DFT results

[DFT (PBEsol)] Zr2Fe3W (R-3m, No. 166): longitudinal sound speed in the polycrystalline material = 5.499 km/s, transverse acoustic velocity vT in polycrystalline form = 2.755 km/s, Debye temperature from elastic constants = 376.6 K
[SevenNet-0 (machine-learned potential)] LiCo2Si (Fm-3m): longitudinal sound speed in the polycrystalline material = 6.421 km/s, transverse acoustic velocity vT in polycrystalline form = 3.268 km/s, Debye temperature from elastic constants = 501.4 K
[DFT (r2SCAN)] TiMnCo4Sn2 (P4/mmm, No. 123), SL with (m, n) = (1, 1): longitudinal sound speed in the polycrystalline material = 5.777 km/s, transverse acoustic velocity vT in polycrystalline form = 3.222 km/s, Debye temperature from elastic constants = 447.9 K
[SevenNet-l3i5 (machine-learned potential)] Zn2C (Fm-3m): longitudinal sound speed in the polycrystalline material = 5.679 km/s, transverse acoustic velocity vT in polycrystalline form = 3.075 km/s, Debye temperature from elastic constants = 455.8 K
[DFT-LDA] TaFe2Ni2Zn (P-4m2, No. 115), SL with (m, n) = (2, 2) (remark: doubtful): longitudinal sound speed in the polycrystalline material = 5.787 km/s, transverse acoustic velocity vT in polycrystalline form = 2.936 km/s, Debye temperature from elastic constants = 434.1 K
[DFT-LDA] zinc blende CdSe: longitudinal sound speed in the polycrystalline material = 3.708 km/s, transverse acoustic velocity vT in polycrystalline form = 1.688 km/s, Debye temperature from elastic constants = 188.7 K [measured: CdSe (P63mc): longitudinal speed of sound 3.68 km/s (polycrystal, 295 K, ultrasonic pulse-echo), transverse speed of sound 1.59 km/s, Debye temperature 181 K]
[SG4] β-HgS (F-43m, No. 216): longitudinal sound speed in the polycrystalline material = 3.253 km/s, transverse acoustic velocity vT in polycrystalline form = 1.433 km/s, Debye temperature from elastic constants = 163.7 K [measured: HgS (cinnabar, P3121): longitudinal speed of sound 2.4 km/s, transverse speed of sound 1.27 km/s; HgS (phase not stated): Debye temperature 152 K (calorimetric, extrapolated to 0 K)]
[GFN1-xTB (tight binding)] B4SbAsP2 (Pm, No. 6), SL with (m, n) = (1, 1): longitudinal sound speed in the polycrystalline material = 8.023 km/s, transverse acoustic velocity vT in polycrystalline form = 4.986 km/s, Debye temperature from elastic constants = 690.5 K
[MACE-MPA-0 (machine-learned potential)] rock salt InSe (Fm-3m, No. 225): longitudinal sound speed in the polycrystalline material = 3.038 km/s, transverse acoustic velocity vT in polycrystalline form = 1.633 km/s, Debye temperature from elastic constants = 182.1 K [measured: InSe (hexagonal): Debye temperature 190 K]
[PET-OMat-S (machine-learned potential)] NbFeCo4 (F-43m, No. 216): longitudinal sound speed in the polycrystalline material = 5.443 km/s, transverse acoustic velocity vT in polycrystalline form = 2.732 km/s, Debye temperature from elastic constants = 395.8 K
[DFT-LDA] TaFe4Zn (F-43m): longitudinal sound speed in the polycrystalline material = 5.842 km/s, transverse acoustic velocity vT in polycrystalline form = 3.076 km/s, Debye temperature from elastic constants = 451.8 K
[SevenNet-0 (machine-learned potential)] HfFeZn4 (F-43m, No. 216): longitudinal sound speed in the polycrystalline material = 4.140 km/s, transverse acoustic velocity vT in polycrystalline form = 1.748 km/s, Debye temperature from elastic constants = 237.0 K